Sr2Zn2SiN4 (P21/c) by DFT-r2SCAN => formation energy -0.72 eV/atom
Ni2Al2Si (#164) by DFT-r2SCAN => density 5.13 g/cm³, energy above competing phases 15 meV/atom, cohesive energy 4.82 eV/atom, states at Fermi level 0.24 per eV per atom
CuFe(CO3)2 (#5) by r²SCAN+U+rVV10 => largest atomic moment 3.45 μB, magnetisation 0.34 T, lead of parallel spins over the best other order -12 meV per magnetic atom
AgHf2O3(BO3) (#150) by DFT-r2SCAN => density 8.05 g/cm³, energy above competing phases 233 meV/atom, cohesive energy 6.61 eV/atom
Al6MoO12 (R-3), (10-14) surface by DFT-r2SCAN => surface energy 1.78 J/m2
LiGd4H3Cl8 (#6) by DFT-r2SCAN => density 4.60 g/cm³, energy above competing phases 41 meV/atom, cohesive energy 4.17 eV/atom
BaSr2Tc2O7 (#139) by DFT-HSE06 => calculated band gap 2.98 eV
Zr2TiCo3NiSn3 (#156) by DFT-PBEsol => formation energy -0.56 eV/atom
Ba2Al2Te5 (#1) by DFT-r2SCAN => density 4.49 g/cm³, energy above competing phases 160 meV/atom, cohesive energy 3.67 eV/atom
monoclinic AgO by DFT-HSE06 => volume 14.0 Å³/atom [expt.: volume 13.33 Å³/atom (diffraction)]
LiBa3RuNb4O15 (#26) by DFT-r2SCAN => energy above competing phases 41 meV/atom, cohesive energy 6.28 eV/atom, states at Fermi level 0.05 per eV per atom
Sc4Mg3Ag3 (#123) by DFT-r2SCAN => density 4.58 g/cm³, energy above competing phases 19 meV/atom, cohesive energy 3.14 eV/atom, states at Fermi level 0.75 per eV per atom
Fe3IrO6 (R-3) by DFT-r2SCAN => formation energy -1.38 eV/atom
Sc2NbO5 (Pbcn) by DFT-r2SCAN => density 4.19 g/cm³, energy above competing phases 68 meV/atom, cohesive energy 7.00 eV/atom
Cu5FeO4 (#2) by r²SCAN+U => largest atomic moment 3.63 μB, magnetisation 0.00 T, lead of parallel spins over the best other order -286 meV per magnetic atom
Pt9Si (#189) by DFT-r2SCAN => magnetic moment 0.00 μB/atom
(001)-oriented FeCoB surface (#69) by DFT-PBEsol => work function 5.29 eV
MgNb4FeGa18 (Cmmm) by DFT-r2SCAN => density 7.48 g/cm³, energy above competing phases 98 meV/atom, cohesive energy 3.64 eV/atom, states at Fermi level 0.27 per eV per atom
Th2NiC (Cmcm) by the RPA on the volume (on r²SCAN's orbitals) => volume by the RPA 20.42 Å³ per atom
Zr3Co3NiSn3 (#156) by DFT-r2SCAN => magnetic moment 0.00 μB/atom
AuNbSbTe4 (#12) by r²SCAN+rVV10 => density 7.53 g/cm³, energy above competing phases 56 meV/atom, cohesive energy 3.59 eV/atom, states at Fermi level 0.30 per eV per atom
Mo3O5 (#14) by r²SCAN+U => volume 11.8 Å³/atom
Al2(CN2)3 (R-3c) by DFT-HSE06 => calculated band gap 4.18 eV
Ni9Ge (P4/m), (121) surface by DFT-r2SCAN => surface energy 1.90 J/m2